Calculated properties

spinel zinc thiochromite (Fd-3m)
functional: BLYP
remark: the highest polar mode's
TO phonon frequency at Γ: 335 cm⁻¹

cubic Tm2CdS4 (Fd-3m)
functional: LDA
average volume per atom: 23.1 Å³/atom

C15 NbCo2 (Fd-3m)
functional: LDA
net spin moment: 0.00 μB/atom

cubic MnGa4 (Im-3m)
functional: HSEsol
average volume per atom: 17.3 Å³/atom

monoclinic tetraboron carbide (Cm)
functional: BEEF-vdW
v_L: 14.2 km/s
v_T: 8.95 km/s
Debye temperature T_D: 1507 K
measured: B4C (R-3m): transverse speed of sound = 8.77 km/s (ceramic, 298 K, hot-pressed, 97% purity, about 99% dense, unstressed, ultrasonic pulse-echo); B4C (rhombohedral, R-3m): longitudinal speed of sound = 13780 m/s, or 13.78 km/s (300 K, near B4C), Debye temperature = 1300 K

HgSO4 (Pmn21)
functional: BEEF-vdW, with its ensemble's spread
heat of formation: -0.94 eV/atom
measured: formation enthalpy = -704.17 kJ/mol (298 K)

α-MnS (Fm-3m)
functional: PBE+D3
remark: D3 may have made this false
Mn spin moment: 3.99 Bohr magnetons
measured: ordered moment = 5 μB (α, for Mn, low temperature, neutron diffraction)

orthorhombic chromous orthosilicate (Fddd)
functional: revPBE
average volume per atom: 11.8 Å³/atom
measured: volume = 10.89 Å³/atom (diffraction)

Gd3Ga5O12 (Ia-3d)
functional: PBEsol
v_L: 6.20 km/s
v_T: 3.36 km/s
Debye temperature T_D: 490 K
measured: longitudinal speed of sound = 6.393 km/s (garnet, single crystal, 298 K, Hill average of single-crystal constants, adiabatic, ultrasonic pulse), transverse speed of sound = 3.528 km/s (garnet, single crystal, 293 K, Hill average of single-crystal constants, adiabatic, ultrasonic pulse), Debye temperature = 515 K (garnet, from elastic constants)

A15 Ti3Ir
functional: BEEF-vdW
net spin moment: 0.00 μB/atom

α-scandium
functional: optB88-vdW
single-crystal elastic constant C33: 104 GPa
single-crystal elastic constant C44: 30.9 GPa
single-crystal elastic constant C66: 32.6 GPa
measured: C33 = 107 GPa (295 K, measured values compiled by Hearmon), C44 = 27.7 GPa (hcp, single crystal, 298 K), C66 = 29.8 GPa (hcp, 300 K)

L12 scandium trialuminide
functional: BEEF-vdW
single-crystal elastic constant C33: 186 GPa
single-crystal elastic constant C44: 73.8 GPa
single-crystal elastic constant C66: 73.8 GPa

baryte (barium sulphate)
functional: vdW-DF3-opt2
heat of formation: -2.40 eV/atom
measured: formation enthalpy = -1473 kJ/mol (barite, 298 K)

C15 PrPt2
functional: BEEF-vdW, with its ensemble's spread
heat of formation: -1.01 eV/atom

CoPS3 (C2/m)
functional: r2SCANh
theoretical min. direct gap: 2.31 eV

C15 GdPt2
functional: AM05
a-axis lattice constant: 7.607 Å
measured: a = 7.637 Å (MgCu2 type)

orthorhombic Mg2GeSe4 (Pnma)
functional: PBE
heat of formation: -0.84 eV/atom

monoclinic Li2SO4·H2O (P21)
functional: r2SCANh
theoretical band gap E_g: 7.44 eV

L12 ThRh3
functional: r2SCANh
a-axis lattice constant: 4.092 Å
measured: a = 4.11 Å (AuCu3 type, polycrystal, 298 K, about 2% off stoichiometry, Rh-poor, X-ray powder diffraction)

monoclinic copper germanium sulphide
functional: r²SCAN
average volume per atom: 18.3 Å³/atom

triclinic Tl4Nb2S11 (P-1)
functional: HSE06
average volume per atom: 28.1 Å³/atom
measured: volume = 25.44 Å³/atom (diffraction)

tetragonal barium copper sulfide fluoride (P4/nmm)
functional: PBE0
a-axis lattice constant: 4.113 Å
lattice parameter c: 9.052 Å
measured: a = 4.123, c = 9.033 Å

Dy2S3 (Pnma)
functional: LAK
heat of formation: -2.33 eV/atom

NaBrO3 (P213)
functional: HSEsol
heat of formation: -0.57 eV/atom
measured: formation enthalpy = -334.09 kJ/mol (298 K)